DFT results

Crystal	Symmetry	Functional	Result	measured
CrAl4	I4/m	GGA-PBEsol	lowest ω_opt(Γ) (< 0 if imaginary) 215.8 cm^-1	-
rhombohedral HfZr4CN4	R3m	GGA-PBEsol	ΔE_f -1.78 eV atom⁻¹	-
orthorhombic TaV3Au8	Immm	HISS	calculated VBM–CBM gap 0.00 eV	-
cubic La3Au3Sb4	I-43d	r²SCAN+D4	calculated smallest direct gap 0.845 eV	smallest direct gap = 0.7 eV (polycrystal, optical reflectivity)